Computed values

| Formula | Symmetry | Theory | Remark | Result | lab value |
|---|---|---|---|---|---|
| Pt3Sn(111) on MgO(110) (rock salt structure) | - | r2SCAN+rVV10 | - | equilibrium interface separation deq 2.24 Å | - |
| Ni(111) on Nb2O5(100) | - | r2SCAN+rVV10 with HSE06 band edges | - | Schottky barrier height for electrons 0.477 eV | - |
| TiAl(101) on Mg-terminated KMgF3(001) | - | r2SCAN+rVV10 | - | equilibrium interface separation deq 2.30 Å | - |
| film of Ta2C(0001) on LuMg(111), lattice match 2 | - | r2SCAN+rVV10 | - | work of separation 3.15 J m-2; shortest film–substrate distance 2.97 Å; contact potential difference (CPD) 2.10 eV | - |
| film of Ru3Be on SiO2 | - | r²SCAN | a learned potential made the glass | effective work function of the metal on the dielectric 4.38 eV; Φm of the separated electrode 4.58 eV; unrelaxed W_sep 1.38 J m-2 | - |
| film of TaMoN(001) on FeSi(100) | - | r2SCAN+rVV10 | this method failed a lab check: work of separation | work of separation 3.14 J m-2 | - |
| KMnF3(110)/Cu3TaSe4(110) heterointerface | - | r2SCAN+rVV10 with HSE06 band edges | - | valence band offset of KMnF3 with respect to Cu3TaSe4 -1.39 eV; conduction band offset of KMnF3 with respect to Cu3TaSe4 1.29 eV | - |
| Pa-3 PdAs2(100) on Fm-3m Au(100), fit 4 | - | r2SCAN+rVV10 | - | work of separation 1.77 J m-2; shortest film–substrate distance 2.44 Å; contact potential difference (CPD) -0.338 eV | - |
| film of Pt3Te4(0001) on GeS(100) | - | r2SCAN+rVV10 | - | shortest film–substrate distance 3.28 Å; interface dipole Δ 0.0766 eV | - |
| Tl | P63/mmc | r²SCAN | - | calculated density 11.28 g/cm^3; formation energy ΔEcp relative to the most competing phases 0 meV atom⁻¹; atomization energy per atom 2.08 eV atom⁻¹; electronic DOS g(EF) 0.41 per eV per atom | density 11.85 g/cm³ (hcp, 298 K), cohesive energy 182.2 kJ/mol (sublimation enthalpy to atoms) |
| Al(110)/Mg2Ge(111) interface | - | r2SCAN+rVV10 with HSE06 band edges | this method failed a lab check: a barrier's change between two metals on one substrate | Schottky barrier height for electrons 0.0253 eV; Schottky barrier height for holes 0.396 eV | - |
| I4/mcm Mo5Ge3(110) on P21/c HfO2(10-1) | - | r2SCAN+rVV10 with HSE06 band edges | this method failed a lab check: a barrier's change between two metals on one substrate | Schottky barrier height for electrons 1.62 eV; Schottky barrier height for holes 4.05 eV | - |
| film of ZrTe(10-11) on Ru(0001) | - | r2SCAN+rVV10 | - | work of separation 3.45 J m-2; shortest film–substrate distance 2.53 Å; contact potential difference (CPD) -1.86 eV | - |
| film of TlBiS2(01-12) on GaAs(100), lattice match 4 | - | r2SCAN+rVV10 | - | shortest film–substrate distance 2.31 Å; interface dipole Δ -0.842 eV | - |
| Al(111)/MoSe2(0001) interface | - | r2SCAN+rVV10 with HSE06 band edges | this method failed a lab check: a barrier's change between two metals on one substrate | Schottky barrier height for electrons 0.552 eV; Schottky barrier height for holes 0.850 eV | - |
| film of rhombohedral InSe(0001) on Pb2OClF(001) | - | r2SCAN+rVV10 | - | work of separation 0.249 J m-2; shortest film–substrate distance 2.95 Å; interface dipole Δ -0.139 eV | - |
| interface of InSb with InAs1−xSbx (x = 0.875) on InAs0.125Sb0.875(001) | - | HSE06+SOC | a layer has next to no gap | conduction band offset of InAs0.125Sb0.875 with respect to InSb -0.189 eV; valence band offset of InSb with respect to InAs0.125Sb0.875 0.0684 eV; theoretical band gap Eg of InSb 0.104 eV; theoretical band gap Eg of InAs0.125Sb0.875 -0.0165 eV | - |
| interface of GaP with GaAs1−xPx (x = 0.625) on Al0.5Ga0.5P(001) | - | HSE06+SOC | - | conduction band offset of GaAs0.375P0.625 with respect to GaP 0.0297 eV; valence band offset of GaP with respect to GaAs0.375P0.625 -0.292 eV; theoretical band gap Eg of GaP 2.18 eV; theoretical band gap Eg of GaAs0.375P0.625 1.92 eV | - |
| film of YGe(001) on tetragonal BaTiO3(110), lattice match 4 | - | r2SCAN+rVV10 | this method failed a lab check: work of separation | work of separation 1.64 J m-2 | - |
| film of Re(0001) on tetragonal GeO2(100), lattice match 3 | - | r2SCAN+rVV10 | this method failed a lab check: work of separation | work of separation 1.93 J m-2 | - |
| film of W2C(101) on BaMg2Sb2(10-11) | - | r2SCAN+rVV10 | this method failed a lab check: work of separation | work of separation 1.87 J m-2 | - |
| Pu6In2C | Fm-3m, No. 225 | r²SCAN | - | energy released on reaction with solid magnesium 0.00 eV per Mg atom; first-step mass gain due to Mg uptake 0.0 % | - |
| film of Ir(111) on BaO2H2(10-1) | - | r2SCAN+rVV10 | - | shortest film–substrate distance 2.09 Å; interface dipole Δ 2.78 eV | - |
| Al(111)/GaF3(10-14) interface, lattice match 2 | - | r2SCAN+rVV10 with HSE06 band edges | this method failed a lab check: a barrier's change between two metals on one substrate | Schottky barrier height for electrons 1.84 eV; Schottky barrier height for holes 5.92 eV | - |
| Ag(111) on V-terminated V2AlC(0001) | - | r2SCAN+rVV10 | - | work of separation 3.17 J m-2; effective work of adhesion min(W_sep, 2γ_metal) 2.48 J m-2; Young's contact angle 0 deg; equilibrium interface separation deq 2.41 Å | - |
| interface of β-Al1.25In0.25Ga0.5O3 with β-(AlxIn1−x)2O3 (x = 0.75) on β-Ga2O3(001) | - | a dielectric-dependent hybrid+SOC | this method failed a lab check: barrier for holes | valence band offset of β-Al1.25In0.25Ga0.5O3 with respect to β-Al1.5In0.5O3 -0.00986 eV | - |
| chalcopyrite cadmium silicon diarsenide | - | HSE06 | - | theoretical band gap 1.43 eV | band gap 1.6 eV |
| film of Pr2O2Se(01-11) on Sr2TiO4(001) | - | r2SCAN+rVV10 | - | work of separation 1.02 J m-2; shortest film–substrate distance 2.42 Å; interface dipole Δ 1.59 eV | - |
| Ni2Si contact to GaAs(100) | - | r2SCAN with HSE06 band edges | this method failed a lab check: a barrier's change between two contacts on one III–V crystal; this method failed a lab check: a barrier's change between two nitrides or other such compounds on Si or Ge | Schottky barrier height for electrons 0.704 eV; Schottky barrier height for holes 0.522 eV | - |
| film of SiC(110) [F-43m] on BaS(100) | - | r2SCAN+rVV10 | - | work of separation 1.30 J m-2; shortest film–substrate distance 2.43 Å; interface dipole Δ 2.79 eV | - |
| film of In(001) on Ir2Si(001) | - | r2SCAN+rVV10 | - | work of separation 2.55 J m-2; shortest film–substrate distance 2.63 Å; contact potential difference (CPD) -1.09 eV | - |
| film of Ti2O(0001) on Ca2AsI(0001) | - | r2SCAN+rVV10 | - | shortest film–substrate distance 2.71 Å; interface dipole Δ 0.697 eV | - |